Simulation summary

Task: estimate the PET-OMAD-S (machine-learned potential) result for GaB4AsP3Sb in P1.
Answer: average volume per atom 14.5 A^3/atom

Q: What does r2SCAN meta-GGA give for CuY3 in P4/mmm?
A: The average volume per atom is 27.2 A^3/atom.

Q: What does BEEF-vdW give for monoclinic cobalt monogermanide in C2/m?
A: The average volume per atom is 13.5 A^3/atom.

Q: What does r²SCAN+SOC give for BaPPd in I41md?
A: The average volume per atom is 24.1 A^3/atom.

Task: estimate the EAM (force field) result for PdNi4 in I4/m.
Answer: average volume per atom 11.8 A^3/atom

Q: What does r2SCAN meta-GGA give for Ge2MoSi2V in Aem2?
A: The average volume per atom is 13.9 A^3/atom.

Q: What does EAM (force field) give for Au4Cu in I4/m?
A: The average volume per atom is 15.6 A^3/atom.

Q: What does r²SCAN+rVV10 give for CoGeMg in P4/nmm?
A: The average volume per atom is 15.0 A^3/atom.

Task: estimate the PET-OMAD-S (machine-learned potential) result for AuMoTi2 in Fm-3m.
Answer: average volume per atom 15.6 A^3/atom

Measurements on GeS (Pnma) find a volume of 20.48 Å³/atom (diffraction).
Q: What does PET-OMAD-S (machine-learned potential) give for germanium monosulfide in R3m?
A: The average volume per atom is 19.5 A^3/atom.

Experimentally, NpAs (Fm-3m) has a volume of 24.67 Å³/atom (diffraction).
Q: What does r2SCAN meta-GGA give for NpAs in Fm-3m?
A: The average volume per atom is 25.4 A^3/atom.

Q: What does DFT (PBEsol) give for GeS3Sc5Se2 in C2/m?
A: The average volume per atom is 19.9 A^3/atom.